When LuLaO<sub>3</sub> (#140) is calculated with GGA-PBE, the density is 8.077 g/cc, the ⟨d<sub>NN</sub>⟩ is 2.238 Å, the cell length a is 5.932 Å, the c-axis length is 8.457 Å and the average of the 6 shortest interatomic distances from the Lu site is 2.185 Å.

We ran GGA-PBE on MgCdZn2Te4 (Pm) and found that its density is 5.019 g/cc, its ⟨d<sub>NN</sub>⟩ is 2.715 Å, its cell length a is 7.412 Å, its length of lattice vector b is 4.482 Å, its c-axis length is 7.747 Å and its β (conventional cell) is 90.01 deg.

We ran GGA-PBE on orthorhombic Ge2TaZr (Pmmm) and found that its density is 9.552 g/cc, its ⟨d<sub>NN</sub>⟩ is 2.714 Å, its cell length a is 3.802 Å, its length of lattice vector b is 3.875 Å, its c-axis length is 4.926 Å and its average of the 12 shortest interatomic distances from the Ge site is 2.986 Å.

As measured, ZrSiO4 (zircon, I41/amd) has a density of 4.68 g/cm³ (theoretical density). When ZrSiO<sub>4</sub> (#109) is calculated with GGA-PBEsol, the density is 4.928 g/cc, the ⟨d<sub>NN</sub>⟩ is 1.806 Å, the cell length a is 6.396 Å, the c-axis length is 6.040 Å and the average of the 6 shortest interatomic distances from the Zr site is 2.074 Å.

Experiment gives SnS (herzenbergite, Pnma) a density of 5.22 g/cm³. We ran rev-vdW-DF2 on SnS (#31) and found that its density is 5.056 g/cc, its ⟨d<sub>NN</sub>⟩ is 2.781 Å, its cell length a is 4.112 Å, its length of lattice vector b is 5.846 Å, its c-axis length is 4.121 Å and its average of the 3 shortest interatomic distances from the S site is 2.838 Å.

When Hf<sub>2</sub>ScKO<sub>6</sub> (#38) is calculated with GGA-PBEsol, the density is 6.593 g/cc, the ⟨d<sub>NN</sub>⟩ is 2.075 Å, the cell length a is 8.121 Å, the length of lattice vector b is 5.638 Å, the c-axis length is 5.908 Å and the average of the 11 shortest interatomic distances from the Sc site is 2.683 Å.

We ran GGA-PBE on TiHfSr<sub>2</sub>O<sub>6</sub> (#87) and found that its density is 6.329 g/cc, its ⟨d<sub>NN</sub>⟩ is 2.123 Å, its cell length a is 5.670 Å, its c-axis length is 8.121 Å and its average of the 6 shortest interatomic distances from the Ti site is 1.982 Å.

Experimentally, CrSb (P63/mmc) has a density of 7.11 g/cm³ and a = 4.117, c = 5.453 Å (single crystal, 250 K, single-crystal X-ray diffraction). We ran GGA-PBE on NiAs-type CrSb (P63/mmc) (started as Pnma) and found that its density is 7.049 g/cc, its ⟨d<sub>NN</sub>⟩ is 2.743 Å, its cell length a is 4.015 Å, its c-axis length is 5.863 Å and its shortest Cr–X distance (X any atom) is 2.743 Å.

We ran r²SCAN on SnCoO<sub>3</sub> (#148) and found that its density is 6.587 g/cc, its ⟨d<sub>NN</sub>⟩ is 2.042 Å, its cell length a is 5.304 Å, its c-axis length is 14.01 Å and its average of the 6 shortest interatomic distances from the Co site is 2.139 Å.

We ran GGA-PBEsol on WSbO<sub>5</sub> (#62) and found that its density is 5.476 g/cc, its ⟨d<sub>NN</sub>⟩ is 1.910 Å, its cell length a is 11.05 Å, its length of lattice vector b is 5.612 Å, its c-axis length is 7.538 Å and its average of the 4 shortest interatomic distances from the Sb site is 1.956 Å.

When WPbO4 (I41/a) is measured, the density is 8.46 g/cm³ (given as specific gravity). We ran GGA-PBEsol on WPbO4 (Pnna) and found that its density is 8.979 g/cc, its ⟨d<sub>NN</sub>⟩ is 1.921 Å, its cell length a is 5.648 Å, its length of lattice vector b is 11.77 Å, its c-axis length is 5.066 Å and its average of the 4 shortest interatomic distances from the Pb site is 2.382 Å.

We ran GGA-PBE on In<sub>2</sub>B<sub>5</sub>AlN<sub>8</sub> (#156) and found that its density is 5.027 g/cc, its ⟨d<sub>NN</sub>⟩ is 1.650 Å, its cell length a is 2.863 Å, its c-axis length is 19.67 Å and its average of the 4 shortest interatomic distances from the B site is 1.683 Å.

When Nb<sub>2</sub>YbO<sub>6</sub> (#123) is calculated with GGA-PBEsol, the density is 6.420 g/cc, the ⟨d<sub>NN</sub>⟩ is 2.019 Å, the cell length a is 3.875 Å, the c-axis length is 7.834 Å and the average of the 12 shortest interatomic distances from the Yb site is 2.639 Å.

When RbAuTe2 (P63/mmc) is calculated with GGA-PBEsol, the density is 6.916 g/cc, the ⟨d<sub>NN</sub>⟩ is 3.043 Å, the cell length a is 4.189 Å, the c-axis length is 16.99 Å and the average of the 6 shortest interatomic distances from the Au site is 2.830 Å.

We ran PBE+D3(BJ) on AlCuCl<sub>2</sub>Br<sub>2</sub> (#8) and found that its density is 3.825 g/cc, its ⟨d<sub>NN</sub>⟩ is 2.395 Å, its cell length a is 12.05 Å, its length of lattice vector b is 3.576 Å, its c-axis length is 6.552 Å and its β (conventional cell) is 98.91 deg.

We ran GGA-PBE on SrSnO2 (R3m) and found that its density is 5.093 g/cc, its ⟨d<sub>NN</sub>⟩ is 2.234 Å, its cell length a is 4.077 Å, its c-axis length is 16.20 Å and its average of the 3 shortest interatomic distances from the Sr site is 2.469 Å.

When Al<sub>6</sub>La (#221) is calculated with r²SCAN, the density is 2.283 g/cc, the ⟨d<sub>NN</sub>⟩ is 2.675 Å, the cell length a is 6.026 Å and the average of the 5 shortest interatomic distances from the Al site is 2.537 Å.

When SnZrSe<sub>4</sub> (#74) is calculated with r²SCAN, the density is 5.356 g/cc, the ⟨d<sub>NN</sub>⟩ is 2.699 Å, the cell length a is 7.644 Å, the length of lattice vector b is 7.707 Å, the c-axis length is 11.07 Å and the average of the 6 shortest interatomic distances from the Zr site is 2.712 Å.

When PbAs<sub>2</sub>CSe<sub>5</sub> (#156) is calculated with rev-vdW-DF2, the density is 6.424 g/cc, the ⟨d<sub>NN</sub>⟩ is 2.652 Å, the cell length a is 3.804 Å, the c-axis length is 15.76 Å and the average of the 6 shortest interatomic distances from the Pb site is 3.024 Å.

In the lab, PdFe (P4/mmm) shows a = 2.73, c = 3.73 Å (L1_0, small primitive tetragonal cell). When L10 PdFe (P4/mmm) is calculated with GGA-PBEsol, the density is 10.23 g/cc, the ⟨d<sub>NN</sub>⟩ is 2.644 Å, the cell length a is 2.665 Å, the c-axis length is 3.709 Å and the average of the 12 shortest interatomic distances from the Fe site is 2.651 Å.

We ran r²SCAN on MgGa3 (Pm-3m) and found that its density is 5.464 g/cc, its ⟨d<sub>NN</sub>⟩ is 2.927 Å, its cell length a is 4.140 Å and its average of the 12 shortest interatomic distances from the Mg site is 2.927 Å.

When Mo<sub>3</sub>Ag (#166) is calculated with GGA-PBE, the density is 10.10 g/cc, the ⟨d<sub>NN</sub>⟩ is 2.758 Å, the cell length a is 4.509 Å, the c-axis length is 11.08 Å and the average of the 8 shortest interatomic distances from the Ag site is 2.764 Å.

Measurements on MgI2 (hexagonal, P-3m1) find a density of 4.43 g/cm³. We ran PBE+D3(BJ) on MgI<sub>2</sub> (#166) and found that its density is 4.584 g/cc, its ⟨d<sub>NN</sub>⟩ is 2.911 Å, its cell length a is 4.121 Å, its c-axis length is 20.55 Å and its average of the 3 shortest interatomic distances from the I site is 2.911 Å.

When TaSbS<sub>5</sub> (#107) is calculated with GGA-PBE, the density is 3.173 g/cc, the ⟨d<sub>NN</sub>⟩ is 2.359 Å, the cell length a is 6.722 Å, the c-axis length is 10.73 Å and the average of the 2 shortest interatomic distances from the S site is 2.490 Å.